Relaxed structures from a DFT study of Fe on Sc's site in Sc2O3 (Ia-3)

They can include metastable forms and reference structures, such as a clean host or a free molecule. Learned potentials proposed many of the starting structures, and made any amorphous part.

A periodic cell (FeO48Sc31, charge -2, atomic moments summing to 3.1 μB), relaxed in r2SCAN:
80
Lattice="0 0 -9.8336 0 9.8336 0 9.8336 0 0" pbc="T T T"
Sc 2.408 2.776 -9.8
Sc 4.91 4.912 -9.829
Sc 9.826 4.929 -9.827
Sc 7.392 7.051 -9.807
Fe 0.21 0.343 -9.678
O 3.562 1.297 -8.896
O 6.303 3.628 -8.892
O 1.394 6.212 -8.897
O 8.351 8.509 -8.797
O 8.795 1.477 -8.486
O 0.92 3.577 -8.524
O 5.851 6.303 -8.533
O 3.999 8.45 -8.541
O 6.19 0.933 -8.437
O 3.626 3.981 -8.422
O 8.54 5.831 -8.437
O 1.306 8.852 -8.403
Sc 9.816 7.421 -7.755
Sc 4.925 2.456 -7.727
Sc 2.777 0.02 -7.416
Sc 7.731 0.003 -7.397
Sc 2.097 4.935 -7.377
Sc 7.031 4.907 -7.375
Sc 0.019 2.43 -7.04
Sc 4.921 7.39 -7.023
O 1.297 0.931 -6.277
O 8.548 3.98 -6.294
O 3.635 5.858 -6.309
O 6.207 8.896 -6.3
O 3.982 1.405 -6.203
O 5.86 3.523 -6.193
O 0.932 6.313 -6.208
O 8.901 8.443 -6.18
O 3.528 8.548 -5.856
O 8.45 1.293 -5.82
O 1.41 3.635 -5.847
O 6.315 6.203 -5.848
Sc 4.92 0.004 -4.922
Sc 9.832 0.002 -4.906
Sc 2.454 2.103 -4.906
Sc 7.396 2.808 -4.9
Sc 0.002 4.917 -4.913
Sc 4.92 4.918 -4.91
Sc 2.452 7.025 -4.93
Sc 7.387 7.728 -4.91
O 6.313 1.292 -3.973
O 3.524 3.633 -3.969
O 8.438 6.2 -3.975
O 1.384 8.53 -4.023
O 0.937 1.391 -3.647
O 8.907 3.526 -3.613
O 3.981 6.312 -3.626
O 5.86 8.437 -3.632
O 3.639 0.933 -3.536
O 6.207 3.98 -3.513
O 1.295 5.851 -3.524
O 8.546 8.889 -3.512
Sc 4.907 2.451 -2.8
Sc 0.019 7.396 -2.781
Sc 2.116 9.796 -2.462
Sc 7.057 0.015 -2.432
Sc 2.807 4.92 -2.435
Sc 7.735 4.918 -2.443
Sc 0.021 2.421 -2.073
Sc 4.931 7.376 -2.103
O 8.532 0.991 -1.429
O 1.29 4.005 -1.366
O 6.202 5.85 -1.39
O 3.669 8.892 -1.404
O 5.838 1.391 -1.29
O 3.982 3.531 -1.285
O 8.886 6.323 -1.283
O 1.033 8.373 -1.338
O 1.556 1.312 -1.079
O 8.432 3.652 -0.926
O 3.529 6.209 -0.931
O 6.322 8.544 -0.945
Sc 4.924 -0.001 -0.001
Sc 7.399 2.098 -0.009
Sc 2.43 7.748 -0.005

A periodic cell (FeO96Sc63, charge -1, atomic moments summing to 3.9 μB), relaxed in r2SCAN:
160
Lattice="-9.8336 -9.8336 0 -9.8336 0 -9.8336 0 -9.8336 -9.8336" pbc="T T T"
O -11.26 -11.149 -18.679
O -13.814 -13.356 -18.379
O -16.037 -15.687 -18.27
Sc -12.644 -14.748 -17.212
Sc -11.929 -9.842 -17.231
Sc -14.746 -12.29 -16.858
Sc -9.838 -7.395 -16.881
O -16.038 -13.808 -16.14
O -13.462 -10.772 -16.141
O -8.546 -8.894 -16.14
O -15.689 -18.272 -16.036
O -13.809 -16.144 -16.037
O -10.765 -11.229 -16.022
O -18.273 -16.039 -15.69
O -13.354 -13.461 -15.686
O -11.223 -8.544 -15.686
Sc -12.29 -11.935 -14.752
Sc -9.836 -9.832 -14.754
Sc -7.376 -7.725 -14.755
Sc -12.288 -16.859 -14.743
Sc -14.751 -14.751 -14.749
Sc -17.212 -12.643 -14.743
O -13.356 -18.38 -13.812
O -16.145 -16.037 -13.809
O -11.227 -13.459 -13.812
O -8.439 -11.12 -13.811
O -13.355 -8.544 -13.813
O -10.77 -16.14 -13.461
O -15.687 -13.355 -13.459
O -13.814 -11.227 -13.459
O -8.894 -8.439 -13.46
O -10.771 -6.313 -13.464
O -13.461 -15.688 -13.354
O -18.381 -13.811 -13.352
O -8.544 -13.812 -13.358
O -6.206 -8.895 -13.356
O -11.123 -10.769 -13.349
Sc -14.747 -17.212 -12.644
Sc -9.833 -12.291 -12.646
Sc -11.934 -14.753 -12.288
Sc -16.859 -14.746 -12.288
Sc -12.646 -9.833 -12.291
Sc -7.726 -9.834 -12.293
Sc -2.79 -9.825 -12.275
Sc -11.942 -4.914 -12.293
Sc -9.832 -17.228 -11.93
Sc -14.755 -12.289 -11.933
Sc -4.912 -12.291 -11.943
Sc -9.834 -7.376 -11.942
O -11.142 -18.675 -11.266
O -8.543 -15.67 -11.221
O -13.46 -13.812 -11.227
O -16.031 -10.767 -11.226
O -6.207 -10.773 -11.228
O -11.122 -8.897 -11.226
O -8.546 -5.861 -11.23
O -10.771 -13.347 -11.122
O -18.709 -11.225 -11.118
O -8.895 -11.227 -11.122
O -13.81 -8.438 -11.121
O -3.992 -8.444 -11.122
O -5.854 -6.31 -11.123
O -10.771 -3.529 -11.122
O -11.225 -16.023 -10.763
O -16.144 -13.46 -10.769
O -6.31 -13.461 -10.772
O -13.352 -11.121 -10.77
O -3.527 -11.123 -10.774
O -8.44 -8.547 -10.771
O -11.229 -6.21 -10.776
Sc -7.391 -16.873 -9.842
Sc -9.831 -14.75 -9.836
Sc -12.292 -12.644 -9.832
Sc -17.232 -11.927 -9.829
Sc -7.374 -11.941 -9.834
Sc -14.755 -9.835 -9.832
Sc -9.833 -9.834 -9.834
Sc -4.912 -9.833 -9.835
Sc -12.293 -7.726 -9.833
Sc -2.435 -7.74 -9.838
Sc -7.375 -7.023 -9.835
Sc -9.836 -4.918 -9.831
Sc -4.917 -4.917 -9.834
Sc -12.276 -2.794 -9.826
O -8.438 -13.458 -8.891
O -11.227 -11.12 -8.896
O -16.14 -8.545 -8.894
O -6.315 -8.546 -8.897
O -13.357 -6.207 -8.895
O -3.523 -6.207 -8.898
O -8.442 -3.645 -8.905
O -8.896 -16.139 -8.546
O -13.813 -13.357 -8.544
O -15.675 -11.224 -8.546
O -5.857 -11.23 -8.546
O -10.772 -8.44 -8.545
O -0.958 -8.442 -8.549
O -8.896 -6.32 -8.545
O -11.121 -13.806 -8.438
O -8.545 -10.771 -8.441
O -13.46 -8.895 -8.439
O -3.636 -8.9 -8.442
O -6.206 -5.856 -8.44
O -11.124 -3.998 -8.446
O -8.525 -0.992 -8.402
Sc -9.833 -12.291 -7.725
Sc -14.755 -7.376 -7.724
Sc -4.912 -7.379 -7.734
Sc -9.835 -2.439 -7.738
Sc -7.725 -14.754 -7.374
Sc -16.877 -9.842 -7.392
Sc -11.941 -9.834 -7.374
Sc -7.021 -9.835 -7.376
Sc -7.732 -4.915 -7.379
Sc -2.808 -4.922 -7.379
Sc -9.834 -7.376 -7.021
Sc -4.92 -2.455 -7.024
O -13.461 -10.772 -6.311
O -8.544 -8.899 -6.319
O -11.123 -5.856 -6.309
O -1.285 -5.856 -6.316
O -6.206 -3.98 -6.313
O -8.896 -13.355 -6.203
O -10.773 -11.228 -6.207
O -5.853 -8.441 -6.209
O -3.98 -6.312 -6.208
O -8.897 -3.527 -6.207
O -6.311 -11.123 -5.854
O -11.228 -8.547 -5.857
O -8.44 -6.208 -5.856
O -3.522 -3.63 -5.858
O -6.311 -1.288 -5.855
Sc -12.291 -11.942 -4.912
Sc -9.831 -9.836 -4.914
Sc -4.917 -9.834 -4.917
Sc -7.377 -7.732 -4.916
Sc -2.455 -7.025 -4.924
Sc -9.833 -4.917 -4.917
Sc -4.916 -4.916 -4.918
Sc 0 -4.917 -4.917
Sc -7.379 -2.809 -4.924
Sc -4.917 0 -4.917
O -8.444 -11.123 -3.981
O -6.312 -6.206 -3.982
O -1.393 -3.629 -3.977
O -8.902 -8.439 -3.646
O -5.858 -3.524 -3.631
O -3.978 -1.396 -3.631
O -11.121 -10.773 -3.527
O -6.205 -8.895 -3.526
O -3.629 -5.859 -3.527
Sc -9.829 -12.273 -2.786
Sc -4.921 -7.377 -2.81
Sc -7.023 -4.919 -2.456
Sc -7.737 -9.826 -2.437
O -3.63 -3.981 -1.397
O -5.853 -6.311 -1.288
O -8.406 -8.518 -0.988
Sc -4.917 -4.917 0
Fe 0 0 0

A periodic cell (FeO96Sc63, charge +1, atomic moments summing to 3.9 μB), relaxed in r2SCAN:
160
Lattice="-9.8336 -9.8336 0 -9.8336 0 -9.8336 0 -9.8336 -9.8336" pbc="T T T"
O -11.225 -11.13 -18.756
O -13.812 -13.357 -18.377
O -16.037 -15.684 -18.267
Sc -12.645 -14.755 -17.205
Sc -11.927 -9.877 -17.211
Sc -14.754 -12.298 -16.853
Sc -9.799 -7.382 -16.858
O -16.043 -13.812 -16.134
O -13.457 -10.78 -16.145
O -8.541 -8.91 -16.135
O -15.694 -18.274 -16.043
O -13.81 -16.151 -16.035
O -10.769 -11.239 -16.042
O -18.271 -16.048 -15.689
O -13.359 -13.469 -15.687
O -11.225 -8.549 -15.737
Sc -12.284 -16.862 -14.747
Sc -14.749 -14.755 -14.746
Sc -17.212 -12.636 -14.737
Sc -12.297 -11.952 -14.743
Sc -9.838 -9.838 -14.743
Sc -7.372 -7.73 -14.735
O -13.342 -18.39 -13.802
O -16.14 -16.046 -13.807
O -11.232 -13.472 -13.805
O -8.446 -11.123 -13.809
O -13.35 -8.549 -13.817
O -10.763 -16.157 -13.45
O -15.694 -13.363 -13.46
O -13.819 -11.23 -13.461
O -8.898 -8.443 -13.461
O -10.771 -6.312 -13.469
O -13.459 -15.699 -13.355
O -8.546 -13.811 -13.36
O -11.125 -10.777 -13.359
O -6.197 -8.897 -13.352
O -18.387 -13.804 -13.342
Sc -14.736 -17.214 -12.634
Sc -9.835 -12.298 -12.638
Sc -16.859 -14.756 -12.292
Sc -11.939 -14.767 -12.29
Sc -2.806 -9.876 -12.291
Sc -12.646 -9.837 -12.292
Sc -7.726 -9.835 -12.287
Sc -11.94 -4.924 -12.296
Sc -9.8 -17.205 -11.915
Sc -14.759 -12.297 -11.942
Sc -4.925 -12.295 -11.939
Sc -9.834 -7.377 -11.941
O -8.545 -15.69 -11.229
O -13.467 -13.817 -11.231
O -16.078 -10.777 -11.235
O -6.199 -10.761 -11.22
O -11.125 -8.895 -11.229
O -8.54 -5.859 -11.224
O -11.013 -18.891 -11.09
O -10.777 -13.374 -11.12
O -8.893 -11.231 -11.12
O -18.869 -11.099 -11.058
O -13.821 -8.447 -11.127
O -3.904 -8.438 -11.117
O -5.846 -6.317 -11.117
O -10.763 -3.525 -11.125
O -11.212 -16.094 -10.773
O -16.164 -13.453 -10.766
O -6.31 -13.459 -10.772
O -13.378 -11.123 -10.769
O -3.531 -11.131 -10.772
O -8.439 -8.545 -10.769
O -11.225 -6.203 -10.77
Sc -17.231 -11.913 -9.859
Sc -7.371 -16.851 -9.825
Sc -9.835 -14.747 -9.828
Sc -12.297 -12.64 -9.836
Sc -7.371 -11.938 -9.831
Sc -14.759 -9.831 -9.839
Sc -9.833 -9.833 -9.834
Sc -4.907 -9.836 -9.828
Sc -2.435 -7.754 -9.809
Sc -12.295 -7.729 -9.837
Sc -7.37 -7.026 -9.831
Sc -9.831 -4.92 -9.84
Sc -4.916 -4.917 -9.834
Sc -12.296 -2.816 -9.843
O -8.441 -13.464 -8.897
O -11.228 -11.122 -8.899
O -16.135 -8.535 -8.896
O -6.288 -8.543 -8.899
O -13.357 -6.208 -8.896
O -3.503 -6.214 -8.901
O -8.454 -3.573 -8.895
O -13.82 -13.35 -8.55
O -0.798 -8.568 -8.609
O -8.654 -0.776 -8.578
O -8.902 -16.142 -8.543
O -15.762 -11.229 -8.55
O -5.846 -11.22 -8.541
O -10.773 -8.436 -8.548
O -8.89 -6.292 -8.548
O -11.126 -13.808 -8.444
O -8.541 -10.772 -8.439
O -13.468 -8.905 -8.448
O -3.588 -8.89 -8.433
O -6.2 -5.85 -8.437
O -11.121 -3.977 -8.439
Sc -9.866 -2.462 -7.753
Sc -9.833 -12.29 -7.727
Sc -14.741 -7.372 -7.729
Sc -4.907 -7.37 -7.726
Sc -7.725 -14.743 -7.372
Sc -16.861 -9.79 -7.377
Sc -11.941 -9.832 -7.381
Sc -7.02 -9.83 -7.376
Sc -7.727 -4.9 -7.378
Sc -2.808 -4.911 -7.375
Sc -9.831 -7.369 -7.03
Sc -4.931 -2.453 -7.033
O -13.469 -10.77 -6.316
O -8.541 -8.891 -6.309
O -11.12 -5.856 -6.308
O -1.279 -5.862 -6.325
O -6.207 -3.968 -6.312
O -8.896 -13.355 -6.199
O -10.768 -11.224 -6.206
O -5.848 -8.436 -6.207
O -3.973 -6.303 -6.208
O -8.903 -3.51 -6.218
O -6.317 -11.118 -5.851
O -11.22 -8.544 -5.859
O -8.435 -6.195 -5.863
O -3.526 -3.621 -5.861
O -6.324 -1.277 -5.866
Sc -12.295 -11.936 -4.934
Sc -9.828 -9.829 -4.925
Sc -4.916 -9.833 -4.917
Sc -7.369 -7.714 -4.925
Sc -2.454 -7.03 -4.93
Sc -9.833 -4.917 -4.917
Sc -4.917 -4.912 -4.921
Sc 0 -4.917 -4.917
Sc -7.382 -2.805 -4.92
Sc -4.916 0 -4.917
O -6.308 -6.198 -3.98
O -1.396 -3.619 -3.979
O -8.442 -11.118 -3.93
O -8.898 -8.428 -3.626
O -5.856 -3.516 -3.633
O -3.973 -1.393 -3.624
O -11.126 -10.757 -3.533
O -6.209 -8.886 -3.523
O -3.623 -5.855 -3.534
Sc -9.868 -12.284 -2.811
Sc -4.912 -7.369 -2.815
Sc -7.739 -9.789 -2.457
Sc -7.022 -4.912 -2.462
O -3.629 -3.983 -1.401
O -5.854 -6.31 -1.291
O -8.442 -8.537 -0.912
Sc -4.917 -4.917 0
Fe 0 0 0

A periodic cell (FeO96Sc63, charge -3, atomic moments summing to 2.2 μB), relaxed in r2SCAN:
160
Lattice="-9.8336 -9.8336 0 -9.8336 0 -9.8336 0 -9.8336 -9.8336" pbc="T T T"
Fe -19.099 -19.1 -19.101
O -11.377 -11.217 -18.569
O -13.829 -13.37 -18.369
O -16.041 -15.682 -18.24
Sc -12.643 -14.747 -17.209
Sc -11.932 -9.828 -17.236
Sc -14.729 -12.28 -16.85
Sc -9.727 -7.477 -16.928
O -16.022 -13.794 -16.127
O -13.459 -10.76 -16.125
O -15.682 -18.239 -16.041
O -13.795 -16.128 -16.021
O -10.752 -11.226 -15.98
O -8.501 -8.944 -15.991
O -18.24 -16.04 -15.682
O -13.341 -13.451 -15.679
O -11.189 -8.546 -15.666
Sc -12.281 -16.85 -14.729
Sc -14.741 -14.74 -14.74
Sc -9.824 -14.743 -14.742
Sc -17.21 -12.643 -14.747
Sc -12.278 -11.924 -14.744
Sc -14.743 -9.824 -14.743
Sc -9.832 -9.826 -14.722
Sc -7.37 -7.725 -14.731
O -13.37 -18.369 -13.828
O -16.128 -16.021 -13.794
O -11.22 -13.453 -13.807
O -8.428 -11.126 -13.774
O -13.346 -8.543 -13.816
O -10.76 -16.125 -13.459
O -15.679 -13.341 -13.45
O -13.808 -11.22 -13.454
O -10.766 -6.315 -13.456
O -18.37 -13.829 -13.369
O -8.888 -8.429 -13.409
O -13.451 -15.679 -13.342
O -8.543 -13.816 -13.345
O -11.12 -10.777 -13.318
O -6.204 -8.892 -13.349
Sc -14.747 -17.209 -12.642
Sc -9.824 -12.289 -12.636
Sc -16.851 -14.729 -12.28
Sc -11.924 -14.743 -12.277
Sc -12.635 -9.824 -12.29
Sc -7.721 -9.828 -12.28
Sc -2.793 -9.813 -12.287
Sc -11.946 -4.91 -12.296
Sc -9.828 -17.236 -11.932
Sc -14.744 -12.277 -11.924
Sc -4.91 -12.296 -11.945
Sc -9.827 -7.365 -11.927
O -11.217 -18.569 -11.375
O -8.546 -15.666 -11.189
O -13.454 -13.807 -11.22
O -18.57 -11.375 -11.216
O -15.981 -10.751 -11.227
O -6.204 -10.775 -11.228
O -11.107 -8.891 -11.218
O -8.536 -5.853 -11.225
O -10.777 -13.318 -11.119
O -8.892 -11.218 -11.107
O -4.041 -8.457 -11.128
O -13.774 -8.428 -11.126
O -5.852 -6.301 -11.117
O -10.786 -3.526 -11.125
O -11.226 -15.981 -10.752
O -16.125 -13.458 -10.76
O -6.315 -13.456 -10.766
O -13.318 -11.12 -10.778
O -3.526 -11.126 -10.786
O -8.431 -8.539 -10.75
O -11.228 -6.204 -10.775
Sc -2.435 -7.736 -9.876
Sc -4.94 -14.771 -9.834
Sc -14.743 -14.743 -9.824
Sc -9.827 -14.722 -9.832
Sc -12.29 -12.636 -9.823
Sc -17.237 -11.932 -9.827
Sc -7.366 -11.927 -9.827
Sc -14.722 -9.832 -9.826
Sc -9.825 -9.824 -9.824
Sc -4.904 -9.836 -9.835
Sc -12.28 -7.721 -9.828
Sc -7.368 -7.014 -9.825
Sc -9.836 -4.904 -9.836
Sc -12.287 -2.794 -9.813
Sc -7.478 -16.929 -9.726
O -8.43 -13.409 -8.887
O -11.219 -11.107 -8.892
O -15.99 -8.499 -8.945
O -6.318 -8.543 -8.894
O -13.349 -6.203 -8.893
O -3.532 -6.2 -8.902
O -8.443 -3.662 -8.899
O -8.945 -15.991 -8.5
O -13.817 -13.345 -8.543
O -15.666 -11.188 -8.546
O -5.853 -11.225 -8.536
O -10.75 -8.431 -8.539
O -1.062 -8.358 -8.533
O -8.894 -6.319 -8.543
O -11.129 -4.041 -8.457
O -11.126 -13.774 -8.428
O -8.539 -10.75 -8.431
O -13.41 -8.887 -8.429
O -3.662 -8.9 -8.443
O -6.207 -5.85 -8.436
O -8.533 -1.065 -8.356
Sc -9.828 -12.28 -7.721
Sc -14.731 -7.369 -7.726
Sc -4.906 -7.375 -7.737
Sc -9.877 -2.436 -7.735
Sc -16.93 -9.724 -7.478
Sc -7.726 -14.731 -7.369
Sc -11.928 -9.827 -7.365
Sc -7.014 -9.825 -7.368
Sc -7.737 -4.906 -7.375
Sc -2.797 -4.928 -7.376
Sc -9.825 -7.368 -7.014
Sc -4.942 -2.427 -7.027
O -13.457 -10.766 -6.315
O -8.543 -8.894 -6.318
O -11.117 -5.851 -6.302
O -1.289 -5.842 -6.308
O -6.21 -3.976 -6.314
O -8.893 -13.349 -6.203
O -10.775 -11.228 -6.204
O -5.851 -8.435 -6.207
O -3.977 -6.314 -6.209
O -8.903 -3.532 -6.199
O -6.302 -11.117 -5.852
O -11.226 -8.536 -5.853
O -8.436 -6.208 -5.85
O -3.533 -3.627 -5.858
O -6.308 -1.289 -5.842
Sc -12.297 -11.946 -4.91
Sc -14.771 -9.834 -4.94
Sc -9.836 -9.836 -4.904
Sc -7.375 -7.737 -4.905
Sc -2.428 -7.027 -4.941
Sc -4.919 -4.918 -4.918
Sc -0.001 -4.939 -4.937
Sc -7.376 -2.796 -4.928
O -8.457 -11.129 -4.041
O -6.314 -6.209 -3.977
O -1.402 -3.645 -3.991
O -8.9 -8.443 -3.662
O -5.858 -3.533 -3.627
O -3.992 -1.401 -3.646
O -11.126 -10.786 -3.526
O -6.2 -8.902 -3.532
O -3.627 -5.859 -3.533
Sc -9.814 -12.287 -2.793
Sc -4.928 -7.376 -2.796
Sc -7.736 -9.876 -2.435
Sc -7.027 -4.941 -2.427
O -3.646 -3.992 -1.401
O -5.842 -6.308 -1.289
O -8.357 -8.533 -1.063

A periodic cell (FeO96Sc63, charge -2, atomic moments summing to 3.1 μB), relaxed in r2SCAN:
160
Lattice="-9.8336 -9.8336 0 -9.8336 0 -9.8336 0 -9.8336 -9.8336" pbc="T T T"
O -11.286 -11.155 -18.659
O -13.817 -13.357 -18.379
O -16.035 -15.686 -18.269
Sc -12.646 -14.746 -17.212
Sc -11.93 -9.831 -17.232
Sc -14.744 -12.287 -16.856
Sc -9.842 -7.392 -16.876
O -16.035 -13.809 -16.142
O -13.461 -10.769 -16.14
O -8.545 -8.893 -16.137
O -15.687 -18.269 -16.034
O -13.81 -16.142 -16.035
O -10.761 -11.225 -16.018
O -18.268 -16.034 -15.687
O -13.353 -13.46 -15.684
O -11.222 -8.543 -15.67
Sc -12.287 -11.932 -14.752
Sc -9.835 -9.831 -14.751
Sc -7.375 -7.725 -14.753
Sc -12.287 -16.856 -14.743
Sc -14.751 -14.75 -14.749
Sc -17.213 -12.645 -14.746
O -13.354 -18.38 -13.815
O -16.143 -16.036 -13.81
O -11.229 -13.46 -13.81
O -8.435 -11.12 -13.808
O -13.357 -8.544 -13.813
O -10.766 -16.141 -13.46
O -15.686 -13.352 -13.46
O -13.813 -11.228 -13.46
O -8.893 -8.436 -13.458
O -10.771 -6.313 -13.462
O -13.459 -15.686 -13.353
O -18.38 -13.816 -13.355
O -8.544 -13.814 -13.358
O -6.204 -8.895 -13.353
O -11.123 -10.77 -13.344
Sc -14.745 -17.212 -12.645
Sc -9.833 -12.291 -12.647
Sc -11.932 -14.754 -12.285
Sc -16.856 -14.744 -12.288
Sc -12.649 -9.832 -12.29
Sc -7.727 -9.832 -12.292
Sc -2.789 -9.825 -12.276
Sc -11.942 -4.914 -12.294
Sc -9.828 -17.231 -11.928
Sc -14.754 -12.287 -11.93
Sc -4.913 -12.293 -11.943
Sc -9.835 -7.375 -11.939
O -11.14 -18.673 -11.271
O -8.545 -15.665 -11.22
O -13.46 -13.813 -11.227
O -16.021 -10.762 -11.226
O -6.207 -10.774 -11.232
O -11.122 -8.897 -11.227
O -8.547 -5.86 -11.234
O -10.771 -13.344 -11.121
O -18.673 -11.272 -11.147
O -8.897 -11.228 -11.121
O -13.811 -8.436 -11.12
O -3.994 -8.447 -11.124
O -5.852 -6.311 -11.123
O -10.774 -3.529 -11.121
O -11.224 -16.021 -10.762
O -16.143 -13.461 -10.769
O -6.314 -13.462 -10.773
O -13.346 -11.121 -10.769
O -3.527 -11.122 -10.778
O -8.439 -8.547 -10.769
O -11.233 -6.209 -10.775
Sc -7.391 -16.875 -9.843
Sc -9.832 -14.75 -9.834
Sc -12.293 -12.647 -9.832
Sc -17.233 -11.926 -9.833
Sc -7.374 -11.94 -9.834
Sc -14.754 -9.834 -9.831
Sc -9.834 -9.834 -9.834
Sc -4.914 -9.833 -9.836
Sc -12.294 -7.728 -9.833
Sc -2.435 -7.741 -9.834
Sc -7.375 -7.02 -9.836
Sc -9.836 -4.917 -9.834
Sc -4.917 -4.917 -9.834
Sc -12.277 -2.792 -9.824
O -8.435 -13.458 -8.892
O -11.229 -11.12 -8.898
O -16.141 -8.545 -8.89
O -6.322 -8.546 -8.899
O -13.354 -6.205 -8.895
O -3.525 -6.206 -8.899
O -8.444 -3.646 -8.905
O -8.894 -16.138 -8.546
O -13.816 -13.357 -8.544
O -15.674 -11.22 -8.543
O -5.857 -11.231 -8.547
O -10.771 -8.44 -8.547
O -0.995 -8.396 -8.52
O -8.898 -6.323 -8.546
O -11.121 -13.807 -8.433
O -8.546 -10.77 -8.44
O -13.461 -8.893 -8.436
O -3.647 -8.905 -8.441
O -6.208 -5.854 -8.44
O -11.124 -4.002 -8.448
O -8.528 -0.995 -8.396
Sc -9.833 -12.292 -7.728
Sc -14.755 -7.374 -7.724
Sc -4.914 -7.38 -7.737
Sc -9.84 -2.436 -7.739
Sc -7.726 -14.753 -7.373
Sc -16.879 -9.842 -7.391
Sc -11.941 -9.835 -7.375
Sc -7.019 -9.835 -7.377
Sc -7.736 -4.913 -7.382
Sc -2.812 -4.923 -7.379
Sc -9.835 -7.376 -7.02
Sc -4.923 -2.455 -7.023
O -13.464 -10.772 -6.314
O -8.546 -8.898 -6.323
O -11.124 -5.853 -6.309
O -1.288 -5.852 -6.312
O -6.209 -3.981 -6.314
O -8.897 -13.354 -6.205
O -10.775 -11.232 -6.209
O -5.855 -8.439 -6.208
O -3.982 -6.316 -6.208
O -8.902 -3.526 -6.208
O -6.311 -11.123 -5.854
O -11.234 -8.547 -5.859
O -8.439 -6.207 -5.857
O -3.525 -3.631 -5.857
O -6.314 -1.288 -5.853
Sc -12.293 -11.942 -4.914
Sc -9.833 -9.836 -4.916
Sc -4.917 -9.834 -4.917
Sc -7.381 -7.736 -4.915
Sc -2.454 -7.022 -4.921
Sc -9.834 -4.917 -4.917
Sc -4.917 -4.917 -4.918
Sc -0.001 -4.917 -4.917
Sc -7.381 -2.811 -4.924
Sc -4.917 0 -4.917
O -8.446 -11.124 -3.998
O -6.315 -6.207 -3.983
O -1.4 -3.633 -3.981
O -8.907 -8.442 -3.649
O -5.858 -3.525 -3.632
O -3.981 -1.398 -3.633
O -11.123 -10.774 -3.53
O -6.207 -8.898 -3.527
O -3.633 -5.858 -3.525
Sc -9.826 -12.275 -2.792
Sc -4.924 -7.38 -2.811
Sc -7.022 -4.921 -2.455
Sc -7.739 -9.836 -2.435
O -3.633 -3.981 -1.399
O -5.851 -6.31 -1.288
O -8.382 -8.512 -1.008
Sc -4.917 -4.917 0
Fe 0 0 0
